Simulation summary

HSE06 predicts that BiSbTe3 (#160) has a calculated lowest direct bandgap of 0.372 eV. PBEsol predicts that a sheet of WMoS4 has a cell parameter a of 3.144 Å, a unit-cell parameter b of 5.445 Å, an average nearest-neighbour interatomic distance of 2.394 Å, a thickness between the outermost atoms of 3.126 Å, a distance from sulfur to the closest atom in its first coordination shell of 2.392 Å and a distance from S to its farthest first-shell neighbor of 2.398 Å. PBEsol predicts that KLaNBr (R3m) (-0.8% biaxial strain in the (11-20) plane) has a calculated lowest direct bandgap of 2.475 eV. PBE predicts that Al2PAs (#8) (on the lattice of Ga2PAs) has a wavenumber of the lowest-lying optical phonon at the Brillouin zone centre (negative if imaginary) of 80.97 1/cm, a ⟨ε∞⟩ of 8.828 and a direction-averaged n(0) of 2.971. PBEsol predicts that Pb2HfBa3O9 (#38) (remark: doubtful: the gap is so narrow that the bands may be inverted) has a hole eff. mass (directional harmonic avg.) of 1.176 m0. PBEsol gives Zr3HfN4 (#221) a bulk modulus B of 276 GPa. PBEsol gives alpha-quartz silica (remark: without LO-TO splitting) a highest phonon wavenumber at q = 0 (without LO–TO splitting) of 1140 1/cm. Measurements on it find a highest zone-centre phonon of 1157 cm⁻¹ (1.5 K, infrared reflectivity fit). PBEsol gives Hf6C5 (#12) a V/N of 13.4 Å³ per atom. PET-OMAD-S (machine-learned potential) predicts that InCu2ScO4 (#12) (-3% biaxial strain in the (001) plane) has an E(ε) − E(0) of 17.72 meV per atom and an avg. in-plane stress (+ = tension) of -6.907 GPa. PBE+D3(BJ) gives sulfur (S) (#152) (remark: doubtful) a cell parameter a of 4.327 Å. r²SCAN gives In4PAsSb2 (P3m1) (-1.5% biaxial strain in the (0001) plane) an E(ε) − E(0) of 4.877 meV per atom and an avg. in-plane stress (+ = tension) of -1.698 GPa. PBE predicts that tau-Co20Ti3B6 has a V/N of 9.9 Å³ per atom. PBEsol gives Hf2PbBaO6 (#123) (+3.6% shear strain between [100] and [001]) an E(ε) − E(0) of 4.562 meV per atom and a shearing stress of 2.894 GPa. MACE-MPA-0 (machine-learned potential) predicts that SnTaSr2O6 (#123) (at 3 GPa) has a V/N of 13.5 Å³ per atom. GW (G0W0 from PBE) predicts that rock-salt potassium fluoride (at 5 GPa) has a calculated E_gap of 10.46 eV. Experiment gives KF (Fm-3m) at ambient pressure a band gap of 10.8 eV. r²SCAN gives AlInPAs (#156) a cell parameter a of 4.080 Å, a lattice parameter c of 20.19 Å, a calculated density of 4.240 g/cm³ and an average nearest-neighbour interatomic distance of 2.479 Å.